Calculations on a S-on-O substitution (S_O) (3-fold site) in MgMoO₄ (Cmcm, #63) (1 in 24) with DFT (PBEsol) yield a calculated largest energy gap near the Fermi level of 3.063 eV and a calculated energy separation between the highest filled and lowest empty states of 3.063 eV. When undoped MgMoO4 (C2/m) is measured, the band gap is 4.97 eV (single crystal, optical absorption edge).